Simulation summary

Mn2STe (P3m1)
functional: DFT-PBE
lattice parameter along the a axis: 3.774 Å
c lattice constant: 6.359 Å
calculated density: 5.706 g/cm³
nearest-neighbor distance averaged over all atoms: 2.642 Å

L12 CuPt₃ (#221), +3.6% shear strain between [110] and [001]
functional: MS2
density of states N(E) averaged over approximately EF ± 0.2 eV: 0.756 states/eV per atom
average vF: 4.165 10⁵ m/s
strain energy per atom: 7.495 meV atom⁻¹
shear stress: 4.332 GPa

SnSi₅ (#156), on the lattice of GeSi5
functional: DFT-PBE
incompressibility: 103 GPa

WRuCuAl (#47), at 2.5 GPa
functional: MACE-MPA-0 (machine-learned potential)
volume: 14.1 Å³ per atom

MoRu₃ (#221)
functional: r²SCAN+rVV10
volume: 14.0 Å³ per atom

VMoC (P3m1), -1% biaxial strain in the (11-20) plane
functional: rev-vdW-DF2
density of states N(E) averaged over approximately EF ± 0.2 eV: 0.483 states/eV per atom
average vF: 4.648 10⁵ m/s
strain energy per atom: 4.033 meV atom⁻¹
⟨σ∥⟩ (tension positive): -5.702 GPa

GeSiO4 (C2)
functional: DFT-PBE
formation enthalpy: -2.18 eV per atom

rhombohedral Al₄C₃ (#166), +1.5% biaxial strain in the (0001) plane
functional: DFT-r2SCAN
remark: doubtful
effective mass of electrons: 0.35 m₀

MgO (Fm-3m)
functional: DFT (LDA)
remark: doubtful: it includes the strain energy of another functional's geometry
energy difference ΔE with respect to the wurtzite phase: -140.4 meV atom⁻¹

Y₄PSe₃ (#221)
functional: DFT-PBE
calculated density: 5.472 g/cm³
nearest-neighbor distance averaged over all atoms: 2.870 Å
lattice parameter along the a axis: 5.741 Å
average Se-site bond length (6 nearest neighbors): 2.870 Å

HfSeTe (#10)
functional: PBE0
calculated band gap: 0.00 eV

MnTe (#194), +2% uniaxial strain along [11-20]
functional: DFT-PBEsol
remark: not the ground state
average vF: 3.341 10⁵ m/s
spin polarization near EF: -36.80 %
maximum local spin moment: 3.515 Bohr magnetons
strain energy per atom: 1.567 meV atom⁻¹
stress along the uniaxial loading direction (positive for tension): 1.208 GPa
experimental value: MnTe (P63/mmc): ordered moment 4.62 μB (for Mn, at 2 K, by neutron diffraction, on a single crystal)